* Sc4C3 (I-43d), Ag substituting for Sc, 1 in 16: DFT-r2SCAN cell parameter a 7.190 Å, average of the 3 shortest interatomic distances from the doping site 2.277 Å, relative change in volume per atom -0.644 %
* ordered SnPtS0.5Se3.5 (No. 1): DFT-HSE06 calculated largest energy gap near the Fermi level 1.072 eV, calculated HOMO-LUMO gap 1.072 eV
* ordered In0.875Ga0.125Se (No. 160): rMS-RPBEl hole effective mass (harmonic mean over directions) 0.262 m_0
* Ni2ZnAl2 (No. 164): SCAN electronic density of states near the Fermi level (within about 0.4 eV) 0.413 states/eV per atom
* CsCl-type MgTb: SCAN+rVV10 electronic density of states near the Fermi level (within about 0.4 eV) 2.489 states/eV per atom, spin polarization near EF -63.89 %, maximum spin magnetic moment on a single atom 6.055 Bohr magnetons; vs experiment: ordered moment 7.34 μB (for Tb, 4.2 K, neutron diffraction)
* SrY2O4 (No. 63): DFT (LDA) cell volume per atom 14.2 Å³/atom; vs experiment: SrY2O4 (Pnma): volume 14.58 Å³/atom (diffraction)
* Pd2Si (P4/nmm), Ge substituting for Si, 1 in 8: PET-OMAD-S (machine-learned potential) energy of substitution 0.51 eV
* RuAgO4 (No. 88): DFT-PBEsol cell volume per atom 12.5 Å³/atom
* CsHgBrI2 (No. 11): DFT-r2SCAN (remark: doubtful) hole effective mass (harmonic mean over directions) 1.998 m_0
* Sc2Bi2Sb2Te9 (No. 8): rVV10 heat of formation -0.49 eV/atom
* VO2 (P-1), (010) surface, 10.0 Å film: PBEsol+DMFT largest screened d-shell local moment in the paramagnetic phase 1.901 Bohr magnetons, maximum instantaneous local moment of a d shell 2.154 Bohr magnetons
* TaW2Mo (No. 216), (110) face, 4.5 Å thick: DFT-PBEsol (remark: doubtful) electronic density of states near the Fermi level (within about 0.2 eV) 0.867 states/eV per atom
* A15 Mo3Pt (Pm-3n), Au substituting for Pt, 1 in 8: DFT-r2SCAN energy of substitution 1.12 eV
* MnNiN2 (No. 122), (110) face, 7.5 Å thick: r²SCAN+rVV10 E_surf 1.76 J m⁻²
* Zr2Ti2Zn2GaSi (C222): DFT-PBEsol theoretical density 6.495 g/cm^3, mean nearest-neighbor separation 2.811 Å, mean interatomic distance between gallium and its 12 nearest neighbouring atoms 2.846 Å, mean interatomic distance between silicon and its 12 nearest neighbouring atoms 2.838 Å
* Sr2Rh (No. 225): DFT-PBEsol cell volume per atom 31.0 Å³/atom
* ordered W0.25Mo0.75Se2 (No. 44): DFT (LDA) calculated largest energy gap near the Fermi level 0.851 eV, calculated HOMO-LUMO gap 0.851 eV
* W2GaSi3 (No. 99): vdW-DF3-opt1 electronic density of states near the Fermi level (within about 0.4 eV) 0.323 states/eV per atom
* ordered Sn0.5Ge0.5O2 (No. 47), Bi at the Ge position (site 1 of 2), 1 in every 8 substituted: DFT-PBEsol calculated HOMO-LUMO gap 0.000 eV
* Au2Ag3 (No. 71): DFT-r2SCAN heat of formation -0.07 eV/atom
* TiNb5Ge2 (No. 38): BEEF-vdW electronic density of states near the Fermi level (within about 0.4 eV) 0.777 states/eV per atom
* VNi (No. 129), Co at the Ni position, 1 in every 16 substituted: DFT-HSE06 electronic density of states near the Fermi level (within about 0.4 eV) 0.509 states/eV per atom
* Ti3WAl2C2 (P3m1), (11-20) surface, 4.5 Å film: MACE-MPA-0 (machine-learned potential) E_surf 2.44 J m⁻²
* WRuCu2Al6 (C2), Au substituting for Cu (14-fold site), 1 in 6: DFT-HSE06 electronic density of states near the Fermi level (within about 0.4 eV) 0.345 states/eV per atom